Compound & Symmetry & System & Theory & Remark & Result & lab value \\
\hline
omega-Zr & P6/mmm & - & EAM (force field) & - & single-crystal elastic constant C44 13.10 GPa; Hill-averaged Poisson ratio 0.372; polycrystalline longitudinal sound velocity 4.585 km/s; aggregate shear-wave velocity V$_S$ 2.067 km/s; Debye temperature from elastic constants 242.5 K & Poisson's ratio = 0.311 (ultrasonic velocities), longitudinal speed of sound = 4.996 km/s (polycrystal, ultrasonic interferometry at about 7-11 GPa), transverse speed of sound = 2.616 km/s (polycrystal, ultrasonic interferometry at about 7-11 GPa), Debye temperature = 306.1 K (polycrystal, from elastic constants, from ultrasonic speeds at about 7-11 GPa) \\
Ba$_3$TaTi$_2$O$_9$ & P4/mmm, no. 123 & - & PBEsol & - & E$_{form}$ -3.22 eV atom⁻¹ & - \\
orthorhombic ZnSiN2 & Pna21 & -1% uniaxial strain along [010] & PBEsol & - & atomic volume 10.2 Å³/atom & - \\
ScAlO3 & R32 & - & r2SCAN & - & theoretical E$_g$^dir 5.207 eV & - \\
YFe$_3$ & R$\bar{3}$m, no. 166 & (0001)-plane biaxial strain: -0.8% & PBE & - & strain perpendicular to the (0001) plane 0.517 % & - \\
2H-SiC & P6$_3$mc, no. 186 & +1.5% biaxial strain in (0001), no Poisson relaxation & GW (G₀W₀@LDA) & - & theoretical E$_g$^dir 4.809 eV & unstrained SiC (cubic, F-43m): smallest direct gap = 6.0 eV (300 K) \\
WNb2C3 & P-3m1 & -2% biaxial strain in the (0001) plane & PBEsol & - & average DOS within approximately ±0.2 eV of the Fermi level 0.408 states/eV per atom & - \\
hcp Zn & P6$_3$/mmc, no. 194 & - & PBE & - & average DOS within approximately ±0.2 eV of the Fermi level 0.197 states/eV per atom; direction-averaged Drude plasma frequency 9.065 eV; basal-plane Drude plasma energy ħω_p 8.712 eV; Drude plasma energy ħω_p along the c axis 9.733 eV; (ρλ)_avg over directions 9.410 10⁻¹⁶ Ω m²; (ρλ)_ab 9.842 10⁻¹⁶ Ω m² & plasma energy = 10 eV, plasma energy = 10.01 eV \\
Hf$_2$ZrGeO$_8$ & Cmmm, no. 65 & - & PBEsol & - & theoretical band gap 2.44 eV & - \\
Cr$_2$WMoS$_8$ & P3m1, no. 156 & in the unit cell of V$_2$WMoS$_8$ & LDA & doubtful & theoretical band gap 0.00 eV & - \\
SiPH$_6$F & - & two-dimensional (2D) nanosheet & LDA & doubtful & E$_{vac}$ − E$_{CBM}$ 2.59 eV & - \\
MgGeAs2 & I-42d & - & PBE0@PBE & - & theoretical band gap 2.04 eV & - \\
MgZnTe$_2$ & Cm, no. 8 & ordered Cm structure with 54% unlike-atom pairs & PET-OMat-S (machine-learned potential) & - & atomic volume 32.0 Å³/atom & - \\
Ge$_2$CO$_6$ & C2, no. 5 & - & PBEsol & - & E$_{form}$ -1.47 eV atom⁻¹ & - \\
CoNbS$_4$ & - & two-dimensional (2D) nanosheet, uniaxial Δa/a$_0$ = +1.5%, with a the shortest lattice vector & r2SCAN & - & VBM depth below vacuum 5.60 eV & - \\
InAlN$_2$ & P3m1, no. 156 & 1.5 GPa & PET-OMat-S (machine-learned potential) & without LO-TO splitting & top zone-centre optical mode 704 cm^-1 & - \\
SnCSi$_{14}$ & P$\bar{4}$2m, no. 111 & - & vdW-DF-C09 & doubtful: the gap is so narrow that the bands may be crossed or inverted & theoretical E$_g$^dir 0.092 eV & - \\
CdZn$_3$S$_2$Te$_2$ & Cmm2, no. 35 & uniaxial strain ε = +0.5% along [001] & PBEsol & - & directional harmonic mean hole mass ⟨1/m$_h$*⟩⁻¹ 0.215 mₑ; strain energy 0.048 meV/atom; tension-positive uniaxial stress 0.272 GPa & - \\
Sc2GaAlO6 & Cm & - & optB88-vdW & - & m$_e$* 0.61 mₑ & - \\
GaAlSb$_2$ & P$\bar{4}$m2, no. 115 & 1 GPa & PET-OMAD-S (machine-learned potential) & without LO-TO splitting & top zone-centre optical mode 330 cm^-1 & - \\
SnSi$_2$ & P$\bar{3}$m1, no. 164 & - & PBEsol & - & E$_{form}$ 0.18 eV atom⁻¹ & - \\
ScY & R$\bar{3}$m, no. 166 & - & PBEsol & - & E$_{form}$ 0.07 eV atom⁻¹ & - \\
Suzuki-type Li$_6$MgCl$_8$ & - & - & PBEsol & - & atomic volume 17.7 Å³/atom & - \\
Hf5CN4 & R-3m & - & r2SCAN & doubtful: it includes the strain energy of another functional's geometry & E$_{form}$ -1.85 eV atom⁻¹ & - \\
VO$_2$(B) & - & - & LDA & - & average DOS within approximately ±0.4 eV of the Fermi level 0.461 states/eV per atom; spin polarisation near the Fermi level 76.96 %; largest local magnetic moment (spin contribution) 1.116 Bohr magnetons & - \\
TaVCSi & R3m, no. 160 & (0001)-plane biaxial strain: +2.25% & PBEsol & - & average DOS within approximately ±0.2 eV of the Fermi level 0.843 states/eV per atom; mean carrier speed at the Fermi energy 3.604 10⁵ m/s & - \\
CdSnO2 & P4/nmm & - & rev-vdW-DF2 & - & average DOS within approximately ±0.2 eV of the Fermi level 0.187 states/eV per atom & - \\
PtAg$_4$ & Immm, no. 71 & - & EAM (force field) & - & min. optical phonon freq. at Γ (imag. as negative) 60.51 cm^-1 & - \\
HfTaCSi & R3m, no. 160 & - & PET-OMat-S (machine-learned potential) & - & G$_{VRH}$ 42.36 GPa; E$_{Hill}$ 117.7 GPa; single-crystal elastic constant C11 259.3 GPa; single-crystal elastic constant C12 122.3 GPa; single-crystal elastic constant C13 136.8 GPa; single-crystal elastic constant C33 286.4 GPa & - \\
Fe$_4$As & P$\bar{4}$3m, no. 215 & - & PBE & - & mass per unit volume 6.433 g cm⁻³; mean distance to the closest neighbouring atom 2.242 Å; lattice parameter a 4.254 Å; ⟨d⟩ from the As site to its 4 NNs 2.242 Å & - \\
TiSeTe & - & sheet, +2% uniaxial strain along a shortest lattice vector, other dimensions held & PBE & - & theoretical band gap 0.00 eV & - \\
PbCdS$_2$ & P3m1, no. 156 & - & SevenNet-l3i5 (machine-learned potential) & - & atomic volume 30.9 Å³/atom & - \\